Compound; Space group; System; Theory; Remark; Result; expt.
trigonal Co3V2O7(OH)2; P-3m1; -; r²SCAN+U; the magnetic order is undecided; total magnetic moment per atom 0.6 μB/atom; -
hexagonal yttrium borate (YBO3); P6322; -; DFT (r2SCAN); -; calculated bandgap 5.9 eV; -
rhombohedral Na2TiTeO6; R3; -; hybrid DFT (HSE06); -; calculated bandgap 4.5 eV; -
orthorhombic CsCuO2; Cmcm; -; hybrid DFT (HSE06); -; calculated bandgap 3.0 eV; -
Ba3MgTiSiO8; Cm; -; r²SCANh; -; total magnetic moment per atom 0.0 μB/atom; -
orthorhombic BaRu2O6; Amm2; -; DFT (r2SCAN); -; total magnetic moment per atom 0.0 μB/atom; -
EuSi2; P6/mmm; -; DFT (r2SCAN); -; total magnetic moment per atom 0.0 μB/atom; -
orthorhombic Na2AgBi; Cmcm; -; r²SCAN+rVV10; -; compression modulus 26 GPa; -
monoclinic lithium tetrasilicate (Li2Si4O9); C2; -; DFT (r2SCAN); -; atomic volume 14 Å³/atom; -
monoclinic SrTiGeO5; C2/c; -; DFT (r2SCAN); -; calculated bandgap 3.2 eV; -
defect chalcopyrite cadmium indium telluride; -; -; HSE06 with spin-orbit coupling; -; "HSE06+SOC band gap 1.47 eV; split-off energy Δ0 at the valence-band maximum in HSE06 0.919 eV; valence-band-edge spin splitting calculated with HSE06 1 meV; HSE06 Rashba coefficient αR at the VBM 0.19 eV Å; HSE06 spin-splitting energy ΔE at the CBM 1 meV; Rashba parameter at the conduction band minimum (HSE06) 0.21 eV Å"; band gap = 1.15 eV (293 K, indirect, unpolarized, optical absorption)
orthorhombic LiBiO2; Ibam; -; DFT (r2SCAN); -; calculated bandgap 1.8 eV; -
monoclinic Fr2MgSnTe4; C2/c; -; r²SCAN+rVV10; -; atomic volume 44 Å³/atom; -
tetragonal BaAg2SiSe4; I-42m; -; r²SCAN+rVV10; -; atomic volume 26 Å³/atom; -
orthorhombic manganese(III) arsenate (MnAsO4); Cmcm; -; DFT (r2SCAN); -; E_f -1.6 eV atom⁻¹; -
triclinic K5Ti3O8; P-1; -; r²SCAN+U; -; total magnetic moment per atom 0.0 μB/atom; -
trigonal niobium dioxyfluoride (NbO2F); P3m1; -; DFT (r2SCAN); -; atomic volume 16 Å³/atom; -
trigonal K4Li3As7Te7O42; P312; -; r²SCAN+rVV10; -; "crystal density 4.64 g/cm³; energy relative to the most stable decomposition products 2 meV atom⁻¹; cohesive energy 4.10 eV atom⁻¹"; -
tetragonal RbLiMnO2; I-4m2; -; DFT (r2SCAN); -; calculated bandgap 1.3 eV; -
orthorhombic ScCrC2; Pmmn; -; DFT (r2SCAN); -; "crystal density 4.87 g/cm³; energy relative to the most stable decomposition products 18 meV atom⁻¹; cohesive energy 6.05 eV atom⁻¹; DOS at the Fermi level 0.18 per eV per atom"; -
triclinic Ca4TiN4; P-1; no spin; DFT-PBE; -; "crystal density 3.01 g/cm³; cohesive energy 4.86 eV atom⁻¹"; -
orthorhombic BiAlO3; Pbcm; -; DFT (r2SCAN); -; "crystal density 6.39 g/cm³; energy relative to the most stable decomposition products 43 meV atom⁻¹; cohesive energy 5.15 eV atom⁻¹"; BiAlO3 (perovskite, R3c): density = 8.201 g/cm³ (from unit-cell volume)
hexagonal Hf2Zr3Cu3; P63/mcm; -; DFT (r2SCAN); -; E_f 0.0 eV atom⁻¹; -
cubic LiPt; P213; -; DFT-PBE; -; E_f -0.4 eV atom⁻¹; -
TaRu3C; Pm-3m; -; DFT (r2SCAN); -; "shear modulus G 158 GPa; E-modulus 405 GPa"; -
orthorhombic Ru3Rh5; Cmmm; -; DFT-PBE; -; total magnetic moment per atom 0.0 μB/atom; -
hexagonal YAgO2; P63/mmc; -; DFT (r2SCAN); -; atomic volume 16 Å³/atom; -
monoclinic BiHgO2I; C2/c; -; r²SCAN+rVV10; -; total magnetic moment per atom 0.0 μB/atom; -
tetragonal AgAuO2; I41/amd; -; r²SCAN+rVV10; -; "crystal density 9.04 g/cm³; cohesive energy 3.23 eV atom⁻¹"; -
tetragonal cesium uranate (Cs2UO4); I4/mmm; gap: HSE06, wavelength: 589, thickness: 500; PBE with spin-orbit coupling, by independent particles and with the shift to HSE06's gap, at long wavelengths; -; "n(0) (IPA, with SOC) 1.94; static birefringence Δn (IPA, with SOC) 0.012"; -
monoclinic K3CoAs2; C2/m; -; DFT (r2SCAN); -; calculated bandgap 0.0 eV; -
trigonal manganese telluride (MnTe); P-3m1; -; DFT (r2SCAN); -; atomic volume 32 Å³/atom; MnTe (P63/mmc): volume = 25.08 Å³/atom (diffraction)